According to MACE-MPA-0 (machine-learned potential), a Ni5Mn(100) slab (space group Cmmm, orthorhombic) (thickness t = 3.5 Å) has a surface energy of 2.11 J/m2.

According to HSE, lead on the indium site (Pb_In) in In2Ba2O5 (space group C2/c, monoclinic) (1 out of 8) has a calculated widest gap near the Fermi level of 0.645 eV and a calculated gap between filled and empty levels of 0.000 eV. In the lab, In2Ba2O5 (Ima2) shows an optical gap of 2.94 eV (at an unstated temperature, by diffuse reflectance spectroscopy, on a polycrystal).

According to OFR2, NbSiSb (space group P4/nmm) has a density of states within about 0.2 eV of the Fermi level of 0.179 states/eV per atom.

At the r²SCAN level, Ag substituting for Mg (site 3 of 3) in Mg3Cd3S5Se (space group Pm) (1 in 6) (remark: doubtful: the moment doesn't fit the electron count, so bands are partly filled on this k-mesh) shows a net spin moment of the cell of 0.704 μB and a largest spin moment on one atom of 0.159 μB.